Calculated properties

Na2 O2 Pt1 in Immm, orthorhombic
functional: DFT (LDA)
mean electron effective mass: 0.86 electron masses

Cl5 Li2 Lu1 in I4/m, tetragonal, [110] axis strained uniaxially by -2.25%
functional: MACE-MPA-0+D3(BJ) (machine-learned potential)
energy relative to the unstrained cell: 1.030 meV/atom
uniaxial stress, positive in tension: -0.617 GPa

Li1 Na1 Nb2 O6 in R3, rhombohedral
functional: optB88-vdW
volume: 11.7 Å³ per atom

1T-PtSe2 in P-3m1, trigonal, (0001)-plane biaxial strain: -3%, cell clamped out of plane
functional: vdW-DF-cx
density of states within about 0.2 eV of the Fermi level: 0.261 states/eV per atom
mean Fermi velocity: 4.856 10⁵ m/s
energy relative to the unstrained cell: 30.49 meV/atom
mean in-plane stress, positive in tension: -8.493 GPa

MnPt3O8 in C2/m
functional: DFT-PBE
net magnetic moment: 0.25 μB per atom

AgCu5Sn2 in Pm
functional: DFT-PBEsol
lattice constant a: 7.348 Å
lattice constant b: 4.304 Å
lattice constant c: 7.479 Å
density: 9.395 g/cm³
mean distance to the nearest neighbour: 2.617 Å
β of the conventional cell: 97.76 °

Mo3 S7 Se1 W1 in P3m1, trigonal, [1-100] axis strained uniaxially by -3%
functional: GFN1-xTB (tight binding)
remark: doubtful: it relaxed to a cell whose proportions differ from the given one's by over 8%
energy relative to the unstrained cell: 8.060 meV/atom
uniaxial stress, positive in tension: -4.971 GPa

ordered W0.5Mo0.5S2, 2D sheet
functional: DFT-PBE
lowest optical phonon at the zone centre (negative if imaginary): 141.3 cm⁻¹

Pd1 Pt1 Si1 in Pm, monoclinic
functional: DFT (LDA)
remark: doubtful: it includes the strain energy of another functional's geometry
formation energy: -0.73 eV per atom

wurtzite InN in P63mc
functional: DFT (LDA)
remark: without LO-TO splitting
highest zone-center phonon frequency: 579 cm⁻¹
experimental value: InN (F-43m): highest zone-centre phonon 457 cm⁻¹ (film, Raman scattering)

Hf1 Nb1 O8 Zr2 in Pmm2, orthorhombic, +3% strain along [100], no Poisson relaxation
functional: DFT-PBEsol
energy relative to the unstrained cell: 11.12 meV/atom
uniaxial stress, positive in tension: 10.94 GPa

O8 Ti3 V1 in C2/m, monoclinic
functional: DFT (LDA)
computed band gap: 0.00 eV

2H-WSe2 in P63/mmc, hexagonal
functional: GFN1-xTB (tight binding)
volume: 18.9 Å³ per atom
experimental value: volume 20.15 Å³/atom (diffraction)

Re1 S1 Se3 W1 in P3m1, trigonal, under 4 GPa
functional: PBE+D3(BJ)
net magnetic moment: 0.00 μB per atom

ordered Cd0.5Zn0.5F2 in Cmmm, orthorhombic, [100] axis strained uniaxially by -1%
functional: DFT-PBEsol
volume: 13.4 Å³ per atom

WMoSSe3 in P3m1, +1.5% biaxial strain in the (0001) plane
functional: DFT (LDA)
computed smallest direct gap: 1.116 eV